DFT results

crystal, space group, case, theory, remark, volume [Å³ per atom], observed
GeS2, No. 58, -, PBEsol, -, 20.7, GeS2 (I-42d): volume = 22.88 Å³/atom (diffraction)
Zn2Cd4SeTe5, P3m1, +1.5% biaxial strain in the (0001) plane, CHGNet 0.3.0 (machine-learned potential), -, 33.1, -
PtIrNiV, No. 47, -, PET-OMat-S (machine-learned potential), -, 13.5, -
BeTe, P42/mnm, -, BEEF-vdW, -, 24.1, -
HfBi2PbO6, No. 146, -, HSE06, -, 16.2, -
V2ReCuAs2, Imma, -, PBEsol, -, 14.2, -
NiCo2FeB2, No. 42, -, PBEsol, -, 8.5, -
K2TeCl4, No. 139, -, PET-MAD-S 1.6 (machine-learned potential), -, 31.2, -
Ta8Si3Ge, P422, -, HSE06, -, 16.2, -
AlAs, No. 136, -3.6% uniaxial deformation along [110], LDA, -, 23.2, unstrained AlAs (F-43m): volume = 22.67 Å³/atom (diffraction)
In3Pd2, No. 164, -0.8% equibiaxial strain in (0001), PBEsol, -, 19.4, -
PbHgMg2, No. 225, -, PBEsol, -, 22.7, -
Mg2BrI3, No. 6, -3% uniaxial deformation along [010], r2SCAN+D3(BJ), -, 32.1, -
AgBrCl, No. 11, -1% uniaxial deformation along [010], GFN1-xTB (tight binding), doubtful: it relaxed to a cell whose proportions differ from the given one's by over 8%, 25.5, -
TlRb2NaF6, No. 148, -2.25% equibiaxial strain in (0001), PBEsol, -, 16.8, -
PdV5, No. 65, external pressure of 4.5 GPa, r2SCAN, -, 13.1, -
tetragonal perovskite TiPbO3, -, +2% uniaxial deformation along [100], mBEEF, -, 14.1, "unstrained TiPbO3 (P4mm): volume = 12.62 Å³/atom (298 K, diffraction)"
InAgAuCu, No. 119, -, r2SCAN+rVV10, -, 16.6, -
AlNi4PdP, No. 123, -, SevenNet-0 (machine-learned potential), -, 12.2, -
rhombohedral SnTe, -, -, HSE06, -, 32.4, SnTe (Fm-3m): volume = 31.55 Å³/atom (diffraction)
HgNa2SiS3Te, No. 8, -, r2SCAN+D3(BJ)-ATM, -, 24.9, -
Hf2BiNaO6, No. 146, -, HSE03+SOC, -, 13.5, -
C40 VSi2, -, -, HSE12s, -, 12.3, volume = 12.82 Å³/atom (diffraction)
Cd4MgSeTe4, No. 44, -, HSE06, -, 33.5, -
Sn4PbS5, No. 166, -, LDA, -, 23.4, -
AgPdNb4, No. 65, -, HISS+SOC, -, 17.0, -
ScInS3, R3c, -, BLYP, -, 23.4, -
AuMgSr2, No. 38, -, WC, -, 32.2, -
TaSe2, No. 166, -, rVV10, -, 23.2, TaSe2 (P63/mmc): volume = 21.75 Å³/atom (diffraction)
rock-salt GaTe, Fm-3m, +1.5% biaxial strain in the (001) plane, LDA, -, 24.9, unstrained GaTe (C2/m): volume = 29.94 Å³/atom (diffraction)
AgLi3Y2Ba2, No. 107, -, HSE06, -, 31.7, -
ZnHg2CdTe4, No. 25, -, PBEsol, -, 32.7, -